Computed values

Formula  Space group  Theory  Remark  Result  lab value
RhSb₃  Im-3  HSEsol  -  calculated smallest direct gap 0.27 eV  -
half-Heusler HfPdSn  -  PBEsol  -  heat of formation -0.8 eV per atom  -
CrB-type NiB  -  BEEF-vdW  -  heat of formation -0.2 eV per atom  formation enthalpy = -46 kJ/mol (quoted from thermochemical reference data)
beta-tungsten oxide (W₁₀O₂₉)  -  optB86b-vdW  -  net magnetic moment μ 0.0 μB/atom  -
A15 Mo3Si  Pm-3n  HSE06+D3  -  elastic modulus C33 590 GPa; elastic modulus C44 142 GPa; elastic modulus C66 142 GPa  C44 = 130 GPa (single crystal, nanoindentation)
Bi₂ZnB₂O₇  Pba2  r²SCAN  -  heat of formation -1.9 eV per atom  -
RhGa₃  P4₂/mnm  PBE0  -  volume per atom 17 Å³/atom  RhGa3 (Cmc21): volume = 15.56 Å³/atom (diffraction)
Pb₄V₂O₄(Se₂O₅)(SeO₃)₄  Fdd2  rev-vdW-DF2  -  length of lattice vector a 12.323 Å; lattice parameter b 24.871 Å; c-axis lattice parameter 13.022 Å  a = 12.215, b = 25.029 Å (single crystal, 296 K, single-crystal X-ray diffraction, on the paper's own axes)
Ba₃Dy₂P₄S₁₆  Pbcn  optB86b-vdW  -  volume per atom 24 Å³/atom  volume = 24.72 Å³/atom (293 K, diffraction)
perovskite KCuF3  I4/mcm  PBE  in its own antiferromagnetic order  net magnetic moment μ 0.0 μB/atom  -
Cs₃As  P6₃cm  r2SCAN+D4  -  volume per atom 47 Å³/atom  volume = 46.77 Å³/atom (293 K, diffraction)
beryl (Be₃Al₂Si₆O₁₈)  -  B3LYP  -  calculated energy gap 7.5 eV  band gap = 8.9 eV (single crystal, 300 K, estimate from VUV reflection and luminescence excitation spectra)